Computed values

Formula	Space group	System	Functional	Remark	Result	observed
trigonal Se	P3121	at 2 GPa	LDA	-	mean atomic volume 22 Å3/atom	Se (P3121) at ambient pressure: volume 27.26 Å³/atom (diffraction)
orthorhombic Sr$_2$Zn$_3$NiSi$_4$N$_2$	No. 21	-	rVV10	doubtful: it includes the strain energy of another functional's geometry	ΔH$_f$ -0.5 eV/atom	-
TaWMo2S8	P3m1	+1.5% biaxial strain in the (0001) plane	r²SCAN+D3(BJ)	-	lowest zone-centre optic mode frequency (negative when imaginary) 17.70 cm-1	-
monoclinic tantalum molybdenum arsenide Ta$_3$MoAs$_4$	No. 5	-	PET-OMAD-S (machine-learned potential)	-	mean atomic volume 17 Å3/atom	-
RhPt5	Cmmm	+3% biaxial strain in the (010) plane, other dimensions held	MACE-MPA-0 (machine-learned potential)	-	lowest zone-centre optic mode frequency (negative when imaginary) 82.21 cm-1	-
MgHg2S3	Immm	-	r2SCAN	-	ΔH$_f$ -0.5 eV/atom	-
trigonal Al$_2$NP	No. 156	under biaxial strain of +1% in the (0001) plane	PBEsol	-	mean atomic volume 15 Å3/atom	-
cubic Mn-Fe-Pd-Ga compound MnFePdGa	No. 216	-	r2SCAN	doubtful	ΔH$_f$ -0.2 eV/atom	-
trigonal GeSiC	No. 156	pressure: 6 GPa	r2SCAN	-	ΔV/V$_0$ -4.026 %	-
tetragonal Ga$_4$NAs$_2$Sb	No. 82	-	PBEsol	-	ΔH$_f$ -0.2 eV/atom	-
cubic CaGeO$_3$ perovskite	-	-	PBEsol	-	lowest zone-centre optic mode frequency (negative when imaginary) 110.2 cm-1; average electronic part of the relative permittivity 4.393; n$_∞$ (orientational average) 2.096; optical birefringence (extraordinary minus ordinary) 0.000	-
tetragonal niobium molybdenum chromium carbide NbMoCr$_2$C$_2$	No. 99	-	r2SCAN	-	density of states within about 0.4 eV of the Fermi energy 0.633 states/eV per atom	-
rhombohedral LaAlPAs	No. 160	lattice parameters set to TlAlPAs values	PBEsol	-	lowest zone-centre optic mode frequency (negative when imaginary) -57.60 cm-1	-
YAgOSe	R-3m	-	PBEsol	-	calculated electronic band gap 0.7 eV	-
monoclinic Ba$_2$BiSbO$_5$	No. 4	-	r2SCAN	-	ΔH$_f$ -2.2 eV/atom	-
Sc2ZrGa	P4/mmm	-	SevenNet-l3i5 (machine-learned potential)	without LO-TO splitting	highest-frequency Γ mode without LO–TO splitting 174 cm-1	-
tetragonal beryllium cadmium zinc sulfide BeCdZn$_2$S$_4$	No. 121	-	AK13	-	electron band mass 0.34 m_0	-
tetragonal Zr-Hf-In compound Zr$_2$HfIn$_3$	No. 123	-	PBEsol	-	mean atomic volume 21 Å3/atom	-
InS	Pnnm	-0.5% biaxial strain in the (001) plane	vdW-DF2	-	mean atomic volume 28 Å3/atom	unstrained InS (Pnnm): volume 23.29 Å³/atom (diffraction)
tetragonal Cu$_2$CdGeSe$_4$	-	-	HSE06	-	calculated electronic band gap 1.0 eV	band gap 1.14 eV (powder, external quantum efficiency edge)
tetragonal Y-Cu-Ga-Al compound YCuGa$_2$Al$_4$	No. 123	-	HSE06	doubtful: it includes the strain energy of another functional's geometry	ΔH$_f$ -0.3 eV/atom	-
tetragonal HfOS	No. 129	-	GLLB-SC	-	calculated electronic band gap 2.2 eV	-
MgLu3O	Pm-3m	+1% biaxial strain in the (111) plane	HSE06	without LO-TO splitting	highest-frequency Γ mode without LO–TO splitting 339 cm-1	-
tetragonal Ca-Ag-Ga compound CaAg$_5$Ga	No. 119	-	PBEsol	-	bulk modulus K 87 GPa	-